[r²SCAN] TlLaF₄ (P4/mmm): volume = 18.4 Å³ per atom
[rev-vdW-DF2] CaSnGe₄Te₆ (Cm): volume = 29.5 Å³ per atom
[r²SCAN] KCu₈Se₂ (Cmmm): formation energy = -0.26 eV per atom
[GGA-PBEsol] Ti₄AlSiC₂ (P-6m2), wavelength: 532, thickness: 10: least plasma energy over polarisations = 2.80 eV, reflectance at 532 nm = 46 %, plasmonic quality −ε1/ε2 at 532 nm = 0.00, lightness L* = 74, redness a* = 0.00, yellowness b* = 0.00
[r2SCAN+rVV10] ZnSb₂O₄ (I222): density-of-states mass of the electrons = 1.82 mₑ, electron mass in the lightest direction = 0.27 mₑ, electron mass in the heaviest direction = 18.99 mₑ, electrons' distance to the next band at their edge = 0.56 eV, density-of-states mass of the holes = 1.92 mₑ, hole mass in the lightest direction = 0.66 mₑ
[r²SCAN] NbOsB2 (Amm2): volume = 10.6 Å³ per atom
[r2SCAN+rVV10] KCl₃ (C2/m): calculated least direct gap = 2.31 eV
[time-dependent r2SCAN] Ru2OsIr3Be2 (P4/mmm): main peak of electron energy loss by TDDFT = 30.2 eV
[HSE] SrF₂ (Pnma): formation energy = -4.03 eV per atom [observed: SrF2 (Fm-3m): formation enthalpy -1216.3 kJ/mol (298 K)]
[r²SCAN] TlReO4 (I41/a): static dielectric constant = 10.1
[HSE] Ba2CaI3Br3 (P-62m): calculated band gap = 4.04 eV
[HSE] Nb₂O₅ (P2/m): calculated least direct gap = 3.70 eV [observed: Nb2O5 (orthorhombic, Pbam): band gap 3.5 eV]
[r²SCAN] Na₂LiSbS₄ (I-42m): static dielectric constant = 16.6
[HSE] Mg₆SbPN₂ (Imm2): calculated band gap = 2.00 eV
[r²SCAN] Ti3Pd8In5 (Pm-3m): width of the hyperbolic range of photon energy = 0.00 eV, chroma C* = 8, lightness L* = 77, redness a* = -3, yellowness b* = 7, least plasma energy over polarisations = 4.06 eV
[r2SCAN+rVV10] PdTe₃Se₂ (P-3m1): width of the hyperbolic range of photon energy = 0.00 eV, chroma C* = 1, lightness L* = 87, redness a* = 0.00, yellowness b* = 1, least plasma energy over polarisations = 1.35 eV
[r2SCAN+rVV10] ZnP4 (P21/c): density = 3.47 g/cm³, energy above competing phases = 37 meV/atom, cohesive energy = 3.32 eV/atom
[GGA-PBEsol] LiSr₂Mg₇P₂ (P4/nmm): volume = 22.3 Å³ per atom
[GGA-PBEsol] CaPdH₂ (P4/mmm): rise of pressure for each kelvin at fixed volume and 300 K by PBEsol = 2.99 MPa/K
[rev-vdW-DF2] SnClF (Pnma): density = 4.28 g/cm³, energy above competing phases = -9 meV/atom
[r²SCAN] Ag₅Pb₂O₆ (P-31m): spin polarisation of the current, negative for the minority spin = 0.0 %, lowest plasma frequency of any direction = 1.96 eV, highest plasma frequency of any direction = 2.64 eV, resistivity times mean free path = 49.7 10⁻¹⁶ Ω m², resistivity times mean free path, along the best axis = 42.1 10⁻¹⁶ Ω m², resistivity times mean free path, along the worst axis = 78.3 10⁻¹⁶ Ω m²
[r²SCAN] Au₄Pb (I4/m): net magnetic moment = 0.00 μB per atom
[r²SCAN] LiCl (P63mc) (remark: without LO-TO splitting): highest zone-center phonon frequency = 375 cm⁻¹ [observed: LiCl (Fm-3m): highest zone-centre phonon 201 cm⁻¹ (film, far-infrared transmission)]
[HSE] Lu₂O₂S (P-3m1): calculated band gap = 4.18 eV [observed: optical gap 4.48 eV (at an unstated temperature, by diffuse reflectance, on a powder)]
[r²SCAN] Na₂Ba₄O₄(O₂) (R3m): density = 5.18 g/cm³, energy above competing phases = 48 meV/atom, cohesive energy = 4.47 eV/atom
[r²SCAN] Tb2(AsO4)(PO4) (Pc): shear modulus = 61 GPa, Young's modulus = 159 GPa
[r²SCAN] InSbO3 (R-3): volume = 17.8 Å³ per atom
[r²SCAN] anatase HfO2 (I41/amd), no spin: volume = 14.0 Å³ per atom [observed: HfO2 (P21/c): volume 11.53 Å³/atom (diffraction)]
[r2SCAN+U] Na₂BeFeF₆ (Immm): formation energy = -2.90 eV per atom
[r²SCAN] La2OSeF2 (R-3m): electronic permittivity by r2SCAN = 4.56
[r²SCAN] Ba2Au4H (P-6m2): volume = 24.8 Å³ per atom
[rev-vdW-DF2] Tl₂SnP₂S₆ (P-3): volume = 24.5 Å³ per atom